First-principles data

SrSnPCl (R3m, rhombohedral) by DFT-PBE => harmonic average of the effective mass of holes over crystal directions 0.924 m₀
ordered Mg0.5Zn0.5O (P3m1, trigonal) by DFT (LDA) (remark: doubtful) => harmonic average of the effective mass of holes over crystal directions 0.741 m₀
AlB3P4 (P-43m, cubic) by GFN1-xTB (tight binding) => harmonic average of the effective mass of holes over crystal directions 0.161 m₀
Ba2ZrTiO6 (Fm-3m, cubic), pressure: 7.5 GPa by DFT-r2SCAN (remark: doubtful) => harmonic average of the effective mass of holes over crystal directions 1.210 m₀
GaAl2As3 (Imm2, orthorhombic), uniaxial [100] strain of -3.6%, laterally clamped by DFT (LDA) => harmonic average of the effective mass of holes over crystal directions 0.198 m₀, strain energy 13.48 meV atom⁻¹, uniaxial stress (+ tensile, − compressive) -5.495 GPa
SrAl2ZrO6 (P4/mmm, tetragonal) by DFT-PBE => harmonic average of the effective mass of holes over crystal directions 0.798 m₀
alpha-quartz SiO2 by DFT-r2SCAN (remark: doubtful) => harmonic average of the effective mass of holes over crystal directions 3.259 m₀
ordered GaP0.5As0.5 (Cmm2, orthorhombic), uniaxial [100] strain of -3%, laterally clamped by DFT-PBEsol => harmonic average of the effective mass of holes over crystal directions 0.160 m₀, strain energy 9.858 meV atom⁻¹, uniaxial stress (+ tensile, − compressive) -4.860 GPa
BaSrHf2O6 (Fm-3m, cubic) by DFT-PBE (remark: doubtful) => harmonic average of the effective mass of holes over crystal directions 1.242 m₀
BaSrMn2O6 (P-6m2), +2.4% uniaxial strain along [1-100] by DFT-r2SCAN (remark: not the ground state; doubtful) => harmonic average of the effective mass of holes over crystal directions 3.189 m₀
TaNb2VO10 (Pm, monoclinic), under uniaxial strain of +1% in the [010] direction by DFT-r2SCAN => harmonic average of the effective mass of holes over crystal directions 2.592 m₀, strain energy 0.848 meV atom⁻¹, uniaxial stress (+ tensile, − compressive) 2.257 GPa
cubic Si3N4 by DFT-r2SCAN (remark: doubtful) => harmonic average of the effective mass of holes over crystal directions 0.772 m₀
ordered In1.5Ga0.5O3 (R3, rhombohedral) by vdW-DF-cx (remark: doubtful) => harmonic average of the effective mass of holes over crystal directions 1.633 m₀
CdMg3Sn2O8 (Imm2, orthorhombic), under +0.75% shear between [010] and [100] by DFT-PBEsol (remark: doubtful) => harmonic average of the effective mass of holes over crystal directions 2.273 m₀
ScAlO3 (R3c, rhombohedral), under biaxial strain of +1% in the (0001) plane by DFT-PBE => harmonic average of the effective mass of holes over crystal directions 1.047 m₀, strain energy 2.646 meV atom⁻¹, avg. in-plane stress (+ = tension) 4.487 GPa
ordered In1.5Al0.5O3 (R3, rhombohedral) by RPBE (remark: doubtful) => harmonic average of the effective mass of holes over crystal directions 1.732 m₀
SrSi6N8 (Imm2) by DFT-r2SCAN => harmonic average of the effective mass of holes over crystal directions 1.506 m₀
rutile GeO2, under uniaxial strain of +2% in the [001] direction by DFT (LDA) => harmonic average of the effective mass of holes over crystal directions 1.228 m₀, strain energy 4.719 meV atom⁻¹, uniaxial stress (+ tensile, − compressive) 8.272 GPa
cubic double perovskite Sr2GaSbO6, under biaxial strain of +1% in the (110) plane by rSCAN (remark: doubtful) => harmonic average of the effective mass of holes over crystal directions 0.998 m₀
ordered Ga0.2Al0.8As (Imm2, orthorhombic) by r²SCAN+D3(BJ) => harmonic average of the effective mass of holes over crystal directions 0.240 m₀
Pb3ZrTi2O9 (Pm, monoclinic), under biaxial strain of +1.5% in the (001) plane by DFT-PBEsol (remark: doubtful) => harmonic average of the effective mass of holes over crystal directions 0.542 m₀
Pb3HfZrTiO9 (P3m1, trigonal), under biaxial strain of -1% in the (0001) plane by revPBE => harmonic average of the effective mass of holes over crystal directions 0.719 m₀, strain energy 2.432 meV atom⁻¹, avg. in-plane stress (+ = tension) -2.754 GPa
Be2ZnCdO4 (Pm, monoclinic) by DFT-PBEsol (remark: doubtful) => harmonic average of the effective mass of holes over crystal directions 0.953 m₀
LiInBr4 (Cmmm, orthorhombic) by DFT-r2SCAN => harmonic average of the effective mass of holes over crystal directions 1.193 m₀
cubic BaZrO3, under uniaxial strain of -2.4% in the [110] direction by DFT-r2SCAN (remark: doubtful) => harmonic average of the effective mass of holes over crystal directions 1.221 m₀
ScGaO3 (Cm, monoclinic), -2.4% biaxial (010) strain at constant perpendicular cell length by DFT-PBE (remark: doubtful) => harmonic average of the effective mass of holes over crystal directions 2.214 m₀
smithsonite (ZnCO3) (R-3c, rhombohedral), under biaxial strain of +1.5% in the (10-10) plane by mBJ => harmonic average of the effective mass of holes over crystal directions 1.971 m₀
MgAgAs-type LuNiSb by DFT-PBE (remark: doubtful: the gap is so narrow that the bands may be inverted) => harmonic average of the effective mass of holes over crystal directions 0.241 m₀ [experimental value: hole mass 1.2 m_e (300 K, density-of-states mass)]
B2O3 (R-3c, rhombohedral), under biaxial strain of +2% in the (0001) plane by r²SCAN+rVV10 (remark: doubtful) => harmonic average of the effective mass of holes over crystal directions 1.951 m₀
Pb2TiHfO6 (Amm2, orthorhombic) by DFT-PBEsol => harmonic average of the effective mass of holes over crystal directions 0.531 m₀
ScGaAs2O8 (P-4) by DFT-PBEsol (remark: doubtful) => harmonic average of the effective mass of holes over crystal directions 6.282 m₀
ScInAlN3 (P3m1, trigonal), under uniaxial strain of +0.75% in the [11-20] direction by DFT-PBEsol => harmonic average of the effective mass of holes over crystal directions 0.779 m₀, strain energy 0.614 meV atom⁻¹, uniaxial stress (+ tensile, − compressive) 2.408 GPa